Computed values

[GGA-PBE] La3Sn4 (Cmcm, orthorhombic): a = 4.579 Å, lattice parameter b = 11.99 Å, c-axis length = 16.03 Å, crystal density = 6.725 g/cm³, mean nearest-neighbour (NN) spacing = 3.149 Å, smallest first-neighbour distance of lanthanum = 3.243 Å [experiment: a = 4.514, b = 11.904, c = 15.838 Å (single crystal, single-crystal X-ray diffraction, on the paper's own axes)]
[GGA-PBEsol] ScTiO3 (Pm-3m, cubic), at 4 GPa: a = 3.776 Å, crystal density = 4.345 g/cm³, mean nearest-neighbour (NN) spacing = 2.044 Å, mean distance between the scandium site and the 12 closest atoms = 2.670 Å
[PBE+D3(BJ)] Mo3ReS8 (Imm2), -1% biaxial strain in the (010) plane: a = 3.102 Å, lattice parameter b = 24.20 Å, c-axis length = 5.398 Å, crystal density = 5.986 g/cm³, mean nearest-neighbour (NN) spacing = 2.388 Å, smallest first-neighbour distance of rhenium = 2.371 Å
[GGA-PBE] Fe3CoPt3Ni5 (Pmm2, orthorhombic), -0.75% biaxial strain in the (001) plane: a = 3.660 Å, lattice parameter b = 3.667 Å, c-axis length = 11.08 Å, crystal density = 12.35 g/cm³, mean nearest-neighbour (NN) spacing = 2.556 Å, smallest first-neighbour distance of iron = 2.491 Å
[GGA-PBEsol] Co3Au3Sn2 (Amm2, orthorhombic), -1% uniaxial strain along [100]: a = 4.038 Å, lattice parameter b = 5.652 Å, c-axis length = 11.35 Å, crystal density = 12.88 g/cm³, mean nearest-neighbour (NN) spacing = 2.584 Å, smallest first-neighbour distance of tin = 2.631 Å
[DFT-LDA] diamond-cubic Ge, at 1.5 GPa: a = 5.594 Å, crystal density = 5.511 g/cm³, mean nearest-neighbour (NN) spacing = 2.422 Å, d_min(Ge–any atom) = 2.422 Å [experiment: Ge (Fd-3m) at ambient pressure: a = 5.65 Å (single crystal, 300 K); Ge (α, Fd-3m) at ambient pressure: density 5.32 g/cm³]
[GGA-PBEsol] GeSi5C5Sn (Pm, monoclinic), +1% biaxial strain in the (001) plane: a = 5.805 Å, lattice parameter b = 3.173 Å, c-axis length = 8.213 Å, crystal density = 4.303 g/cm³, mean nearest-neighbour (NN) spacing = 1.961 Å, smallest first-neighbour distance of germanium = 2.216 Å
[GGA-PBE] Fe3Co2Ni (Cmmm, orthorhombic), +3% biaxial strain in the (001) plane: a = 4.012 Å, lattice parameter b = 12.05 Å, c-axis length = 2.865 Å, crystal density = 8.251 g/cm³, mean nearest-neighbour (NN) spacing = 2.458 Å, smallest first-neighbour distance of nickel = 2.465 Å
[r²SCAN] LaYAl2O6 (I-42m, tetragonal), -0.5% biaxial strain in the (001) plane: a = 5.246 Å, c-axis length = 7.577 Å, crystal density = 6.017 g/cm³, mean nearest-neighbour (NN) spacing = 1.996 Å, smallest first-neighbour distance of aluminum = 1.890 Å, distance from aluminum to the furthest atom in its first coordination sphere = 1.894 Å
[GGA-PBE] CaF2-type PtAl2: a = 5.945 Å, crystal density = 7.874 g/cm³, mean nearest-neighbour (NN) spacing = 2.574 Å [experiment: a = 5.92 Å (cF12), density 7.963 g/cm³ (X-ray)]
[PBE+U] RbBa2V3O10 (P4/mmm): a = 3.787 Å, c-axis length = 15.84 Å
[PBE+D3(BJ)] SiSe2 (Ibam, orthorhombic), +0.75% biaxial strain in the (100) plane: a = 5.833 Å, lattice parameter b = 9.537 Å, c-axis length = 5.882 Å, crystal density = 3.776 g/cm³, mean nearest-neighbour (NN) spacing = 2.299 Å, smallest first-neighbour distance of silicon = 2.299 Å [experiment: SiSe2 (Ibam): a = 6.003 Å (quoted from Pearson's Handbook, on the paper's own axes); unstrained SiSe2 (Ibam): density 3.65 g/cm³]
[PBE+D3(BJ)] HfSSe (P3m1, trigonal), +0.75% uniaxial strain along [1-100]: a = 3.675 Å, c-axis length = 5.918 Å, crystal density = 6.976 g/cm³, mean nearest-neighbour (NN) spacing = 2.579 Å, smallest first-neighbour distance of sulfur = 2.535 Å, distance from sulfur to the furthest atom in its first coordination sphere = 2.540 Å
[GGA-PBE] ordered Mg0.5Zn0.5O (P3m1, trigonal), -1.5% uniaxial strain along [11-20]: a = 3.299 Å, c-axis length = 15.73 Å, crystal density = 4.132 g/cm³, mean nearest-neighbour (NN) spacing = 1.992 Å, smallest first-neighbour distance of magnesium = 1.977 Å, distance from magnesium to the furthest atom in its first coordination sphere = 2.001 Å
[GGA-PBEsol] klockmannite CuSe (P6_3/mmc, hexagonal), +3% biaxial strain in the (0001) plane: a = 4.079 Å, c-axis length = 16.98 Å, crystal density = 5.804 g/cm³, mean nearest-neighbour (NN) spacing = 2.400 Å, smallest first-neighbour distance of copper = 2.355 Å, distance from copper to the furthest atom in its first coordination sphere = 2.438 Å [experiment: unstrained CuSe (klockmannite, P63/mmc): density 6.122 g/cm³ (298 K, X-ray density); unstrained CuSe (klockmannite, approximately B18 type, P63/mmc): a = 3.94, c = 17.25 Å (subcell; superstructure a'=12a)]
[r²SCAN] KCaCO3F (P-6m2, hexagonal): a = 5.086 Å, c-axis length = 4.468 Å, crystal density = 2.624 g/cm³, mean nearest-neighbour (NN) spacing = 1.772 Å [experiment: a = 5.101, c = 4.455 Å (295 K, diffraction)]